Task: estimate the DFT-PBEsol result for BaLi2Se2 (barium lithium selenide) (I4/mmm).
Answer: mh* (harmonic average over directions) 0.538 m0

Task: estimate the HSE06@PBE result for Zn2SSe (P3m1).
Answer: calculated lowest direct band-gap energy E_dir 2.350 eV

Task: estimate the BLYP result for CaMgOS (Cm) (remark: doubtful: the cells may differ in a second way, such as a distortion that only some of them made, so their differences needn't come from the stated change).
Answer: energy relative to the ordered R3m structure -74.38 meV per atom

Q: What does DFT-PBEsol give for intermetallic BaCaGa2Bi2 (P2/m)?
A: The volume per atom is 30.3 Å³/atom.

Q: What does DFT-PBEsol give for TiAl3O6 (titanium aluminum oxide) (R3) (biaxially strained by +0.75% in the (0001) plane)?
A: The net spin moment is 0.10 μB/atom.

Task: estimate the PBE+U result for Cs2RbMnO3 (P212121).
Answer: unit-cell parameter a 8.530 Å, b-axis length 8.822 Å and c lattice constant 9.982 Å

Q: What does MACE-MPA-0 (machine-learned potential) give for Hf2ZrNbO8 (hafnium zirconium niobium oxide) (P-4m2)?
A: The frequency of the lowest Γ-point optical mode (negative values denote imaginary frequencies) is -36.24 1/cm.

Measurements on AuZn (Pm-3m) find a volume of 16.23 Å³/atom (diffraction).
Q: What does DFT-PBEsol give for intermetallic AuZn (P6_3/mmc)?
A: The volume per atom is 18.1 Å³/atom.

Q: What does DFT-r2SCAN give for Sr2MgGe2O7 melilite (uniaxially strained by +0.5% along [001])?
A: The strain energy per atom is 0.088 meV per atom and the axial stress under uniaxial loading (tensile positive) is 0.555 GPa.

Task: estimate the DFT-HSE06 result for an atomically thin sheet of Zr2VWTe8 (zirconium vanadium tungsten telluride) (remark: not the ground state).
Answer: calculated electronic band gap 0.00 eV

Task: estimate the r²SCAN+D3(BJ) result for WMoSe2Te2 (P-6m2) (biaxially strained by -2.25% in the (0001) plane).
Answer: strain energy per atom 14.64 meV per atom and direction-averaged in-plane stress σip (positive for tension) -4.745 GPa

Task: estimate the DFT-PBE result for KNaH2S2 (Pm) (biaxially strained by -1.5% in the (001) plane) (remark: without LO-TO splitting).
Answer: highest Γ-point phonon frequency 2570 1/cm

Task: estimate the rVV10 result for BaSnO2 (P4mm) (remark: doubtful).
Answer: average Ba-site bond length (4 nearest neighbors) 2.666 Å

Q: What does Stillinger-Weber (force field) give for Zn7S5Se2 (R3m)?
A: The elastic stiffness constant C44 is 25.46 GPa.

Q: What does PET-OMat-S (machine-learned potential) give for intermetallic NaPd3 (I4/mmm) (biaxially strained by +2% in the (001) plane)?
A: The volume per atom is 16.4 Å³/atom.

Q: What does DFT-PBEsol give for SnPbZrNbO6 (Imm2)?
A: The D(E) averaged from about 0.2 eV below to about 0.2 eV above EF is 0.268 states/eV per atom.